Computed values

Formula, Symmetry, System, Method, Remark, Result, experimental value
Cd4GeSiO8, I-4, on the lattice of Zn4GeSiO8, PBE, -, calculated minimum direct band gap 1.333 eV, -
Ge3TiO8, C2/m, lattice fixed to that of Ge3SiO8, PBEsol, without LO-TO splitting, top zone-centre optical mode 896 cm^-1, -
Zn2InAl3O8, Cm, -1% [100] uniaxial strain, PBEsol+D3(BJ), -, CBM effective mass 0.29 m_e, -
YCrSnO5, P-1, -, r²SCAN, -, maximum atom-resolved spin moment 1.020 μ_B, -
rutile NiF2, -, biaxially strained by -0.8% in the (001) plane, PBEsol, without LO-TO splitting, top zone-centre optical mode 500 cm^-1, -
RhCu2Al6, C2/m, -, PET-OMat-S (machine-learned potential), -, volume 16.6 Å^3/atom, -
Ba3ZrTi2O9, P4/mmm, -, PBE0, -, calculated minimum direct band gap 4.017 eV, -
In3GaSe3S, P3m1, biaxially strained by -1.2% in the (0001) plane, PET-OMat-S+D3(BJ) (machine-learned potential), -, volume 26.9 Å^3/atom, -
Ca2Ta2O7, Fd-3m, -, PBEsol, -, lattice parameter along the a axis 10.42 Å; mass per unit volume 6.499 g/cm3; mean nearest-neighbour distance 2.051 Å; smallest first-neighbour distance of oxygen 1.974 Å; longest center-to-vertex distance in the O coordination polyhedron 2.257 Å, a = 10.42 Å (pyrochlore)
RbTiOSe, Pmm2, -, MACE-MPA-0 (machine-learned potential), -, formation enthalpy -1.63 eV/atom, -
Cr3Nb5VO21, Cm, -, PBE+U, -, formation enthalpy -2.60 eV/atom, -
A15 V3Sn, Pm-3n, "(001) plane strained biaxially by +1.5%, remaining dimensions unchanged", PBE, -, mean nearest-neighbour distance 2.553 Å; smallest first-neighbour distance of vanadium 2.468 Å; longest center-to-vertex distance in the V coordination polyhedron 3.088 Å, -
MnPtGa, P63/mmc, -2.4% biaxial strain in the (0001) plane, LDA, -, electronic density of states near the Fermi level (within about 0.2 eV) 0.534 states/eV per atom; spin polarization ratio near the Fermi energy -39.12 %; maximum atom-resolved spin moment 2.903 μ_B; E_strain 22.52 meV atom⁻¹; mean in-plane stress (negative in compression) -11.62 GPa, -
Sn2SeTe, -, sheet, MACE-MPA-0 (machine-learned potential), -, formation enthalpy -0.32 eV/atom, -
In2GaN3, Pm, -, PET-OMat-S (machine-learned potential), -, bulk modulus B_0 131 GPa, -
CaPbTi2O6, P4mm, -, PBEsol, -, lattice parameter along the a axis 3.851 Å; c lattice constant 8.115 Å; mass per unit volume 6.057 g/cm3; mean nearest-neighbour distance 1.994 Å, -
TiMoSi, P-62m, -, PBEsol, -, electronic density of states near the Fermi level (within about 0.2 eV) 0.925 states/eV per atom, -
YSc4In2N7, Cm, -, MACE-MPA-0+D3(BJ) (machine-learned potential), -, lowest zone-center optical phonon frequency (negative if imaginary) 102.6 cm^-1, -
ZnS, P6_3/mmc, -, PBE+D3(BJ), -, calculated E_g 0.42 eV, ZnS (phase not stated): band gap = 3.8 eV (n-type)
CsPbI3, I4/mcm, +1.2% [100] uniaxial strain, AM05, -, orientationally averaged effective hole mass (harmonic average) 0.224 m_e; E_strain 0.213 meV atom⁻¹; uniaxial stress (tension positive) 0.116 GPa, -
ZrNbMo2N4, P2/m, biaxially strained by +1.5% in the (001) plane, PBEsol, -, lattice parameter along the a axis 5.099 Å; b 2.942 Å; c lattice constant 5.725 Å; mass per unit volume 8.354 g/cm3; mean nearest-neighbour distance 2.195 Å; smallest first-neighbour distance of nitrogen 2.164 Å, -
Hf3Zr2CN4, R3m, +1% biaxial strain in the (10-10) plane, PBEsol, -, electronic density of states near the Fermi level (within about 0.2 eV) 0.308 states/eV per atom; E_strain 3.574 meV atom⁻¹; mean in-plane stress (negative in compression) 5.007 GPa, -
Hg3Sb, Pmm2, lattice fixed to that of Ag3Sb, r²SCAN, doubtful, mean magnitude of the group velocity on the Fermi surface 9.956 10⁵ m/s, -
blue gold (AuIn2), -, -, PBE, -, volume 24.9 Å^3/atom, volume = 22.91 Å³/atom (diffraction)
LaFeO3, R-3c, at 3 GPa, PBE, -, electronic density of states near the Fermi level (within about 0.2 eV) 0.559 states/eV per atom; spin polarization ratio near the Fermi energy -60.07 %; maximum atom-resolved spin moment 2.454 μ_B, LaFeO3 (Pnma) at ambient pressure: ordered moment = 4.6 μB (for Fe)
GeSi2N4, R3m, 4 GPa, MACE-MPA-0 (machine-learned potential), -, volume 8.8 Å^3/atom, -
HfZr2MoC2N2, Cm, +2.25% biaxial strain in the (001) plane, LDA, -, electronic density of states near the Fermi level (within about 0.2 eV) 0.491 states/eV per atom, -
BaSrHf2O6, P4/mmm, +2% uniaxial strain along [110], GLLB-SC, -, CBM effective mass 0.56 m_e, -
CoPdNi2, Pmm2, biaxially strained by +1.2% in the (010) plane, PBEsol, -, volume 11.8 Å^3/atom, -
MoRu3, P-6m2, -, r²SCAN, -, electronic density of states near the Fermi level (within about 0.2 eV) 0.919 states/eV per atom; mean magnitude of the group velocity on the Fermi surface 4.909 10⁵ m/s, -
HfZrO3S, Pmm2, lattice fixed to that of HfZrO3Se, MACE-MPA-0+D3(BJ) (machine-learned potential), -, modulus of rigidity (Hill average) 34.51 GPa; E_VRH 86.04 GPa; Hill-averaged Poisson ratio 0.246; longitudinal sound velocity v_l (polycrystalline) 4.124 km s⁻¹; isotropic aggregate V_S 2.393 km s⁻¹; Debye temperature Θ_D from the average sound velocity 313.3 K, -
Cu2CdHfO4, C2/m, "(001) plane strained biaxially by +3%, remaining dimensions unchanged", PBE, -, E_strain 24.11 meV atom⁻¹; mean in-plane stress (negative in compression) 8.464 GPa, -